Simulation summary

A 2D sheet of gallium(II) sulfide in R3m (4 layers thick) was studied in PBE+D3(BJ), where its theoretical electronic band gap equals 1.75 eV. When GaS (3-layer polytype, R3m) is measured, the band gap is 2.53 eV (nanostructure, optical).
the potassium cadmium trichloride(010) surface in Pnma (6.1 Å thick layer) was studied in PBE, where its theoretical electronic band gap equals 3.57 eV.
Within WC, the ordered Sn₀.₆Ge₀.₄(100) surface in P4/mbm (12.0 Å thick layer) is found to have a theoretical electronic band gap of 0.00 eV.
A (0001)-oriented slab of magnesium titanate (with a thickness of about 9 Å) was studied in HSE03, where its theoretical electronic band gap equals 5.00 eV.